DFT results

ZrTaZn intermetallic (Imma), at the lattice parameters of ZrTaAl
functional: r2SCAN
⟨dNN⟩: 2.837 Å
⟨dNN⟩ (Zn site, 6-fold coordination): 2.742 Å

Au6LiAgZn4 intermetallic (I4/mmm)
functional: LAK
electronic DOS in a window of about ±0.4 eV centered on the Fermi energy: 0.239 states/eV per atom

A15 vanadium-gallium
functional: GAM
lowest zone-center optical phonon frequency (negative if imaginary): 124.8 1/cm

Ga3Al3TeSe2S3 (P31m), +2% biaxial strain parallel to (0001)
functional: r2SCAN+D3(BJ)
a: 6.578 Å
length of lattice vector c: 7.960 Å
density: 3.740 g/cm3
⟨dNN⟩: 2.427 Å
distance from aluminum to the closest atom in its first coordination shell: 2.369 Å
longest center-to-vertex distance in the Al coordination polyhedron: 2.468 Å

rock-salt scandium monosulfide (Fm-3m), +3.6% [110] uniaxial strain
functional: HSE06
lowest zone-center optical phonon frequency (negative if imaginary): 310.9 1/cm

Cd2HgMgTe4 (cadmium mercury magnesium telluride) (Pmm2)
functional: PBEsol
incompressibility: 40 GPa

ZrNi2P2 (zirconium nickel phosphide) (I4/mmm), under biaxial strain of +1% in the (100) plane, other dimensions fixed
functional: CHGNet 0.3.0 (machine-learned potential)
remark: without LO-TO splitting
highest-frequency Γ mode without LO–TO splitting: 300 1/cm

Sr2Bi2O7 (strontium bismuth oxide) (Imma), -1% biaxial strain parallel to (010)
functional: r2SCAN+D4
calculated energy band gap: 0.83 eV

Mg3P2 (magnesium phosphide) (P-3m1)
functional: LDA
remark: without LO-TO splitting
highest-frequency Γ mode without LO–TO splitting: 349 1/cm

Cd3Mg2Se2Te3 (R3m)
functional: r2SCAN
remark: without LO-TO splitting
highest-frequency Γ mode without LO–TO splitting: 305 1/cm

ScGa3Al4N8 (P3m1)
functional: r2SCAN
mh* (harmonic average over directions): 0.755 m₀

RbK4AuSb2 (R-3m)
functional: PBEsol
remark: without LO-TO splitting
highest-frequency Γ mode without LO–TO splitting: 171 1/cm

Ti3Zn2Al (Cmmm)
functional: r2SCAN
E_form: -0.30 eV atom⁻¹

Mg4TiSiO8 (F-43m)
functional: PBEsol
longitudinal acoustic velocity (polycrystalline average): 9.102 km s⁻¹
vt (polycrystal): 5.134 km s⁻¹
θD^el: 789.8 K

NbWC (niobium tungsten carbide) (P4/nmm)
functional: r2SCAN
bulk resistivity at room temperature: 28.9 micro-ohm cm

β-tungsten monoboride, -0.5% [001] uniaxial strain
functional: r2SCAN
a: 3.166 Å
cell parameter along the b axis: 8.474 Å
length of lattice vector c: 3.079 Å
density: 15.65 g/cm3
⟨dNN⟩: 2.087 Å
distance from tungsten to the closest atom in its first coordination shell: 2.319 Å
lab value: WB (Cmcm): a = 3.135, b = 8.454, c = 3.066 Å (on the paper's own axes); unstrained WB (β, Cmcm): density 16 g/cm³

Li3Lu3Zn2Ag (P-62m)
functional: vdW-DF-cx
remark: doubtful: it includes the strain energy of another functional's geometry
enthalpy of mixing ΔH_mix from the P-62m end members LiLuZn and LiLuAg: -3.563 meV per atom

SnSi3 (P2/m), on the lattice of GeSi3
functional: r2SCAN
electronic DOS in a window of about ±0.2 eV centered on the Fermi energy: 0.045 states/eV per atom

Zn5Se4Te (I-4m2), +2% biaxial strain in the (100) plane
functional: PBEsol
E_strain: 6.607 meV per atom
average in-plane stress (tensile positive): 2.227 GPa

H2InCl5 (P1), on the lattice of H2GaCl5
functional: rVV10
lowest zone-center optical phonon frequency (negative if imaginary): 54.68 1/cm

K2MgSiS4 (I-42m)
functional: r2SCAN
volume per atom: 23.5 A^3/atom

CsK2AsO4 (I-42m), under 5 GPa pressure
functional: r2SCAN+D4
remark: without LO-TO splitting
highest-frequency Γ mode without LO–TO splitting: 822 1/cm

InAl3P2SbAs (Amm2)
functional: LDA
volume per atom: 23.6 A^3/atom

RuRhPtAl3 intermetallic (Amm2)
functional: PET-OMAD-S (machine-learned potential)
lowest zone-center optical phonon frequency (negative if imaginary): 112.2 1/cm